Formula  Symmetry  Functional  Formation energy [eV per atom]  observed
Nd2Zr2O7  Fd-3m  DFT-PBEsol  -3.50  formation enthalpy = -967.24 kcal/mol (298 K)
tungsten tetrachloride oxide  I4  SCAN  -1.37  formation enthalpy = -671 kJ/mol (298 K)
L12 ScPt3  -  r2SCANh  -1.17  formation enthalpy = -0.98 eV/atom
B2 RhAl  Pm-3m  DFT-r2SCAN  -1.16  formation enthalpy = -212.7 kJ/mol (powder, direct synthesis calorimetry)
nickel hexathiohypodiphosphate  C2/m  optB86b-vdW  -0.28  -
AlB2-type scandium diboride  -  BEEF-vdW, with its ensemble's spread  -0.85  formation enthalpy = -307 kJ/mol, or -1.06 eV/atom (298 K, solute-solvent drop calorimetry)
rocksalt ytterbium(III) phosphide  -  PBE0  -1.16  -
ThSi2-type BaGe2  I41/amd  PBE+D3  -0.56  -
HfAu3  Pmmn  DFT (LDA)  -0.55  -
mercury difluoride  Fm-3m  DFT-r2SCAN  -1.61  formation enthalpy = -405 kJ/mol (298 K)
Cd2SiO4  Fddd  revTPSS  -1.86  -
MgNi3C  Pm-3m  rVV10  -0.08  -
Mn3O4  I41/amd  MS2  -1.87  formation enthalpy = -1387.8 kJ/mol (298 K)
RTP  Pna21  BEEF-vdW  -2.62  -
palmierite-type barium orthovanadate  -  revPBE  -2.76  -
CsCl-type YMg  -  revPBE  -0.11  formation enthalpy = -25.2 kJ/mol, or -0.1306 eV/atom (powder)